DFT results

crystal & symmetry & case & experiment & method & remark & result \\
\hline
PtAu & Pm-3m & - & - & SevenNet-l3i5 (machine-learned potential) & - & volume 16.9 Å³ per atom \\
ordered Sr₀.₅Ca₀.₅Cd₂Bi₂ & P2/m, #10 & - & - & PBEsol & - & lattice constant a 7.718 Å; lattice constant b 4.805 Å; lattice constant c 8.276 Å; density 7.646 g/cm³; mean distance to the nearest neighbour 3.018 Å; β of the conventional cell 90.19 ° \\
Li₂PdI₆ & I4/mmm, #139 & - & - & MACE-MPA-0 (machine-learned potential) & doubtful: it relaxed to a cell whose proportions differ from the given one's by over 8% & volume 35.6 Å³ per atom \\
GaB3N2P2 & P3m1 & - & - & rev-vdW-DF2 & - & volume 13.8 Å³ per atom \\
MoSSe & P6̄m2, #187 & -1.6% (0001) biaxial strain & MoSSe (P3m1): optical gap = 1.68 eV (film, 1 layer, photoluminescence) & HSE06@PBE & - & calculated band gap 1.25 eV \\
Hg5S3Se2 & I-4m2 & - & - & PET-OMAD-S (machine-learned potential) & - & shear modulus (Hill average) 13.58 GPa; Young's modulus (Hill average) 37.60 GPa; elastic constant C11 78.75 GPa; elastic constant C12 33.83 GPa; elastic constant C13 49.49 GPa; elastic constant C33 62.33 GPa \\
YAlN₂ & P4/mmm, #123 & - & - & PBE & without LO-TO splitting & highest zone-center phonon 593 cm⁻¹ \\
HfTiO4 & I-4m2 & -1% biaxial strain in the (100) plane & HfTiO4 (orthorhombic, Pbcn): optical gap = 3.42 eV (film, annealed, indirect allowed transition, XPS Hf:Ti 0.38:0.62, optical absorption) & r2SCAN+rVV10 & - & calculated band gap 2.55 eV \\
NbP & I4₁md, #109 & - & a = 3.334, c = 11.378 Å (β, NbAs type), density = 6.5 g/cm³ (tetragonal, 298 K) & PBE & - & lattice constant a 3.342 Å; lattice constant c 11.45 Å; density 6.438 g/cm³; mean distance to the nearest neighbour 2.542 Å; shortest distance from P to its first shell of neighbours 2.542 Å; longest distance from P to its first shell of neighbours 2.545 Å \\
TaIrSi₂ & Pmc2₁, #26 & - & - & PBEsol & - & volume 14.4 Å³ per atom \\
Au₂Te₂S & - & freestanding sheet & - & r2SCAN & - & work function 4.90 eV \\
cubic perovskite LaAlO₃ & - & +0.8% (001) biaxial strain & - & CHGNet 0.3.0 (machine-learned potential) & - & lowest optical phonon at the zone centre (negative if imaginary) 69.85 cm⁻¹ \\
Ni₃Sn₂Bi₂ & Cm, #8 & under uniaxial strain of +1% in the [100] direction & - & PBE & - & volume 20.5 Å³ per atom \\
Cu₂AuAl & Fm3̄m, #225 & pressurized to 5 GPa & - & EAM (force field) & - & lowest optical phonon at the zone centre (negative if imaginary) 161.8 cm⁻¹ \\
rutile TiO₂ & - & +1.5% (001) biaxial strain & unstrained TiO2 (anatase, I41/amd): electron mass = 1 m_e (single crystal) & GFN1-xTB (tight binding) & - & electron effective mass 1.18 electron masses \\
TiNbAl6 & Cmmm & -1% uniaxial strain along [100] & - & PBE & - & density of states within about 0.2 eV of the Fermi level 0.314 states/eV per atom; energy relative to the unstrained cell 1.392 meV/atom; uniaxial stress, positive in tension -2.920 GPa \\
ordered Sn₀.₀₆₂₅Ge₀.₅₆₂₅Si₀.₃₇₅ & P3m1, #156 & +1.2% (0001) biaxial strain & - & PBE & - & calculated band gap 0.00 eV \\
Ni4TiSi3 & R3 & - & - & PBE & - & formation energy -0.46 eV per atom \\
AuBiH₄ & Cmmm, #65 & pressurized to 1 GPa & - & rev-vdW-DF2 & - & lattice constant a 6.607 Å; lattice constant b 7.348 Å; lattice constant c 3.155 Å; density 8.889 g/cm³; mean distance to the nearest neighbour 1.869 Å; shortest distance from Au to its first shell of neighbours 1.721 Å \\
ordered Hg₀.₂Cd₀.₈S₀.₈Se₀.₂ & I4̄m2, #119 & - & - & HSEsol & - & calculated band gap 1.60 eV \\
MoFe₂B₄ & Immm, #71 & - & volume = 8.47 Å³/atom (diffraction) & PBE & - & volume 8.3 Å³ per atom \\
GeSi₂O₆ & C222, #21 & +1.5% (001) biaxial strain & - & rigid-ion Morse (force field) & - & energy relative to the unstrained cell 2.698 meV/atom; mean in-plane stress, positive in tension 1.924 GPa \\
KVSO₆ & P2₁2₁2₁, #19 & - & - & LDA & doubtful: the cell may not be fully relaxed & hole mass (harmonic mean over directions) 8.813 m_e \\
B3 BeTe & - & - & - & PBE & - & Poisson's ratio (Hill average) 0.211; longitudinal speed of sound in a polycrystal 4.724 km/s; transverse speed of sound in a polycrystal 2.859 km/s; elastic Debye temperature 331.9 K \\